First-principles data

Sc3Ru2Zn (space group P4/mmm) by DFT (PBEsol) -> elastic stiffness c33 151.2 GPa, elastic stiffness c44 50.09 GPa, free-carrier plasma energy averaged over all directions 5.613 eV, unscreened plasma energy in the basal plane 5.625 eV, ħω_p,c 5.590 eV, direction-averaged ρλ 8.948 10⁻¹⁶ Ω m²
NaAuSe2 (space group C2/m) by vdW-DF (remark: doubtful: it relaxed to a cell whose proportions differ from the given one's by over 8%) -> mean atomic volume 28.6 Å^3/atom; vs lab value: NaAuSe2 (P21/c): volume 23.74 Å³/atom (diffraction)
NbS2H (space group R3m) by vdW-DF -> mean atomic volume 16.3 Å^3/atom
LuRhAu2 (space group P4/mmm) by HSE06 hybrid DFT -> minimum optical phonon frequency ω_min at the Γ point (imaginary modes negative) 95.37 1/cm
YAu2Si2 (space group I4/mmm) by r2SCAN meta-GGA -> ρ_0λ along c 15.74 10⁻¹⁶ Ω m²
BiSbNb2O8 (space group P-1) by SevenNet-l3i5+D3(BJ) (machine-learned potential) -> mean atomic volume 13.8 Å^3/atom
rock-salt InAs (space group Fm-3m), -1% biaxial strain in the (001) plane by HISS -> theoretical band gap 0.00 eV; vs lab value: unstrained InAs (zincblende, F-43m): band gap 0.35 eV (300 K)
C40 niobium disilicide by rSCAN -> electronic DOS in a window of about ±0.2 eV centered on the Fermi energy 0.351 states/eV per atom